{"compound": "ordered Hf0.5Zr0.5N", "space_group": "#123", "method": "SevenNet-l3i5 (machine-learned potential)", "arithmetic mean of the Voigt and Reuss shear moduli [GPa]": 120.9, "VRH Young's modulus [GPa]": 313.1, "c11 [GPa]": 407.5, "c12 [GPa]": 219.3, "c13 [GPa]": 137.2, "c33 [GPa]": 489.1}
{"compound": "face-centered cubic gold", "expt.": "shear modulus = 27.6 GPa (polycrystal, wire, torsional vibration), Young's modulus = 79 GPa (fcc, 293 K, annealed), C11 = 190 GPa, C12 = 157 GPa (fcc, single crystal, 298 K), C44 = 42 GPa (fcc)", "method": "PET-OMAD-S (machine-learned potential)", "arithmetic mean of the Voigt and Reuss shear moduli [GPa]": 17.33, "VRH Young's modulus [GPa]": 50.20, "c11 [GPa]": 176.7, "c12 [GPa]": 153.3, "c44 [GPa]": 22.59}
{"compound": "wurtzite cadmium telluride", "space_group": "#186", "expt.": "CdTe (F-43m): shear modulus = 14.2 GPa; CdTe (cubic, F-43m): Young's modulus = 36.52 GPa", "method": "PBEsol", "arithmetic mean of the Voigt and Reuss shear moduli [GPa]": 13.83, "VRH Young's modulus [GPa]": 37.36, "c11 [GPa]": 60.99, "c12 [GPa]": 35.00, "c13 [GPa]": 28.28}
{"compound": "zinc-blende SiGe", "space_group": "F-43m", "method": "PBEsol", "arithmetic mean of the Voigt and Reuss shear moduli [GPa]": 57.52, "VRH Young's modulus [GPa]": 139.6, "total energy with respect to the P-6m2 structure [meV/atom]": -4.18, "νH": 0.213, "Vickers hardness (empirical model) [GPa]": 8.686}
{"compound": "GaAlPSb", "space_group": "#156", "system": "at the lattice parameters of GaAlAsSb", "method": "PBE", "arithmetic mean of the Voigt and Reuss shear moduli [GPa]": 30.81, "VRH Young's modulus [GPa]": 74.23, "c11 [GPa]": 82.02, "c12 [GPa]": 24.40, "c13 [GPa]": 14.15, "c33 [GPa]": 108.6}
{"compound": "Ga3AlAs3Sb", "space_group": "#38", "method": "PET-OMAD-S+D3(BJ) (machine-learned potential)", "arithmetic mean of the Voigt and Reuss shear moduli [GPa]": 34.75, "VRH Young's modulus [GPa]": 88.38, "νH": 0.272, "Vickers hardness (empirical model) [GPa]": 5.247, "longitudinal wave speed cL in a polycrystal [km/s]": 4.630, "shear sound speed (polycrystalline) [km/s]": 2.592}
{"compound": "Li2CdSnSi2", "space_group": "R3m", "method": "MACE-MPA-0 (machine-learned potential)", "arithmetic mean of the Voigt and Reuss shear moduli [GPa]": 22.89, "VRH Young's modulus [GPa]": 58.96, "c11 [GPa]": 78.38, "c12 [GPa]": 30.01, "c13 [GPa]": 28.98, "c33 [GPa]": 84.23}
{"compound": "BiSbTe3", "space_group": "#12", "method": "PET-OMat-S+D3(BJ) (machine-learned potential)", "arithmetic mean of the Voigt and Reuss shear moduli [GPa]": 16.52, "VRH Young's modulus [GPa]": 42.95}
{"compound": "hexagonal diamond Si", "space_group": "P63/mmc", "expt.": "Si (Fd-3m): shear modulus = 68.1 GPa (isotropic-solid value), Young's modulus = 161 GPa (polycrystal, approximate value)", "method": "PBE", "arithmetic mean of the Voigt and Reuss shear moduli [GPa]": 61.80, "VRH Young's modulus [GPa]": 150.5, "c11 [GPa]": 181.8, "c12 [GPa]": 48.92, "c13 [GPa]": 33.34}
{"compound": "In3GaP4", "space_group": "Pmm2", "method": "PBEsol", "arithmetic mean of the Voigt and Reuss shear moduli [GPa]": 36.16, "VRH Young's modulus [GPa]": 92.59, "νH": 0.280, "Vickers hardness (empirical model) [GPa]": 5.459, "longitudinal wave speed cL in a polycrystal [km/s]": 5.043}
{"compound": "WZ aluminum arsenide", "system": "at the lattice parameters of GaAs", "expt.": "unstrained AlAs (F-43m): shear modulus = 44 GPa, Young's modulus = 116 GPa", "method": "GFN1-xTB (tight binding)", "arithmetic mean of the Voigt and Reuss shear moduli [GPa]": 25.59, "VRH Young's modulus [GPa]": 61.42, "c11 [GPa]": 71.12, "c12 [GPa]": 19.25, "c13 [GPa]": 9.87, "c33 [GPa]": 87.39}
{"compound": "WSSe", "space_group": "#160", "method": "rev-vdW-DF2", "arithmetic mean of the Voigt and Reuss shear moduli [GPa]": 38.54, "VRH Young's modulus [GPa]": 93.78, "c11 [GPa]": 216.8, "c12 [GPa]": 46.06, "c13 [GPa]": 14.51}
{"compound": "Hf3MoN2", "space_group": "#9", "method": "PET-OMat-S (machine-learned potential)", "arithmetic mean of the Voigt and Reuss shear moduli [GPa]": 103.9, "VRH Young's modulus [GPa]": 266.1}
{"compound": "In3AsSb2", "space_group": "#44", "method": "r2SCAN", "arithmetic mean of the Voigt and Reuss shear moduli [GPa]": 24.01, "VRH Young's modulus [GPa]": 62.14, "νH": 0.294, "Vickers hardness (empirical model) [GPa]": 3.626, "longitudinal wave speed cL in a polycrystal [km/s]": 3.840, "shear sound speed (polycrystalline) [km/s]": 2.075}
{"compound": "scandium tantalate (ScTaO4)", "space_group": "#65", "method": "SevenNet-l3i5 (machine-learned potential)", "arithmetic mean of the Voigt and Reuss shear moduli [GPa]": 87.83, "VRH Young's modulus [GPa]": 228.9, "νH": 0.303, "longitudinal wave speed cL in a polycrystal [km/s]": 6.877, "shear sound speed (polycrystalline) [km/s]": 3.655, "elastic Debye temperature θD [K]": 528.1}
{"compound": "GdYPt2Sn2", "space_group": "#160", "method": "PET-OMat-S (machine-learned potential)", "arithmetic mean of the Voigt and Reuss shear moduli [GPa]": 17.67, "VRH Young's modulus [GPa]": 49.65, "c11 [GPa]": 110.4, "c12 [GPa]": 74.73, "c13 [GPa]": 77.87, "c33 [GPa]": 104.5}
{"compound": "Al3Nb3N8", "space_group": "Pm", "method": "PET-OMat-S+D3(BJ) (machine-learned potential)", "arithmetic mean of the Voigt and Reuss shear moduli [GPa]": 42.73, "VRH Young's modulus [GPa]": 116.0, "νH": 0.357, "longitudinal wave speed cL in a polycrystal [km/s]": 6.805, "shear sound speed (polycrystalline) [km/s]": 3.209, "elastic Debye temperature θD [K]": 451.8}
{"compound": "B2 nickel monoaluminide", "space_group": "#221", "expt.": "shear modulus = 71.5 GPa (B2, 298 K), Young's modulus = 184 GPa (293 K), C11 = 212 GPa, C12 = 143.2 GPa (B2), C44 = 116 GPa, Poisson's ratio = 0.31 (single crystal, aggregate average of measured single-crystal constants)", "method": "CHGNet 0.3.0 (machine-learned potential)", "arithmetic mean of the Voigt and Reuss shear moduli [GPa]": 22.52, "VRH Young's modulus [GPa]": 64.53, "c11 [GPa]": 167.7, "c12 [GPa]": 154.9, "c44 [GPa]": 48.47, "νH": 0.432}
{"compound": "Al4TeSeS2", "space_group": "#156", "method": "SevenNet-0+D3(BJ) (machine-learned potential)", "arithmetic mean of the Voigt and Reuss shear moduli [GPa]": 11.89, "VRH Young's modulus [GPa]": 30.89, "c11 [GPa]": 51.34, "c12 [GPa]": 16.42, "c13 [GPa]": 12.50, "c33 [GPa]": 45.52}
{"compound": "indium monoselenide (InSe)", "space_group": "#58", "system": "at the lattice parameters of InS", "expt.": "unstrained InSe (hexagonal): Debye temperature = 190 K", "method": "PBEsol", "remark": "doubtful", "arithmetic mean of the Voigt and Reuss shear moduli [GPa]": 23.08, "VRH Young's modulus [GPa]": 61.41, "νH": 0.330, "longitudinal wave speed cL in a polycrystal [km/s]": 3.614, "shear sound speed (polycrystalline) [km/s]": 1.820, "elastic Debye temperature θD [K]": 213.4}
{"compound": "NiRu", "space_group": "#123", "method": "PET-OMat-S (machine-learned potential)", "arithmetic mean of the Voigt and Reuss shear moduli [GPa]": 108.0, "VRH Young's modulus [GPa]": 282.4, "c11 [GPa]": 356.2, "c12 [GPa]": 186.3, "c13 [GPa]": 199.8, "c33 [GPa]": 317.7}
{"compound": "InAl2P3", "space_group": "#119", "method": "PBEsol", "arithmetic mean of the Voigt and Reuss shear moduli [GPa]": 40.43, "VRH Young's modulus [GPa]": 103.8, "c11 [GPa]": 143.2, "c12 [GPa]": 36.29, "c13 [GPa]": 61.94}
{"compound": "NbTaC", "space_group": "P3m1", "method": "SevenNet-l3i5 (machine-learned potential)", "arithmetic mean of the Voigt and Reuss shear moduli [GPa]": 89.30, "VRH Young's modulus [GPa]": 237.8, "c11 [GPa]": 352.2, "c12 [GPa]": 146.3, "c13 [GPa]": 175.9, "c33 [GPa]": 437.5}
{"compound": "inverse perovskite Ca3SnO", "method": "SevenNet-l3i5 (machine-learned potential)", "arithmetic mean of the Voigt and Reuss shear moduli [GPa]": 32.08, "VRH Young's modulus [GPa]": 81.07, "c11 [GPa]": 93.90, "c12 [GPa]": 38.79, "c44 [GPa]": 35.50}